Computed values

compound; symmetry; case; theory; remark; calculated band gap [eV]; experimental value
orthorhombic O₆Pb₂TiZr; Pmm2; +4.5% (001) biaxial strain; HSE06 hybrid DFT; doubtful: the cells may differ in a second way, such as a distortion that only some of them made, so their differences needn't come from the stated change; 3.39; -
tetragonal O₂SnZn; P4/nmm; -; PBE0@PBE; -; 2.55; -
rhombohedral Li₂O₆SZr; R3; -; r2SCAN meta-GGA; -; 3.43; -
monoclinic Mn₃O₈W; C2/m; -; r2SCAN meta-GGA; -; 0.00; -
tetragonal BCd₂LaRu₂; P4/mmm; +1.5% (001) biaxial strain; optB88-vdW; -; 0.00; -
zinc blende SZn; F4̄3m; -; HSE06@PBE; -; 3.38; band gap = 3.8 eV (cubic, single crystal)
hexagonal N₂W; P6̄m2; +1% [11̄00] uniaxial strain; HSE06 hybrid DFT; -; 1.65; -
anatase-type O₂Zr; I4₁/amd; -; LDA (VWN); -; 3.79; O2Zr (P21/c): band gap = 5.5 eV
monoclinic PtSSe; C2/m; -1.5% [001] uniaxial strain; optB88-vdW; -; 0.00; -
tetragonal BaMnPd₂; P4/mmm; -; r2SCAN meta-GGA; -; 0.00; -
trigonal Al₂CuPt; P3̄m1; -; DFT (PBE); -; 0.00; -
rock-salt NaF; Fm-3m; -; GW (G0W0@PBE); -; 10.88; band gap = 11.5 eV (approximate value)
molybdomenite (O₃PbSe); -; -1.6% (001) biaxial strain; HSE06@PBE; -; 3.93; unstrained O3PbSe (P21/m): band gap = 3.17 eV
Sn3PtS8; R-3m; +1.6% biaxial strain in the (0001) plane, other dimensions held; vdW-DF; -; 0.94; -
Al8Te2Se3S3; Cm; -0.75% biaxial strain in the (100) plane; rev-vdW-DF2; -; 1.10; -
monoclinic Ga₂In₂Se₃Te; Cm; -; HSE06@PBE; -; 0.88; -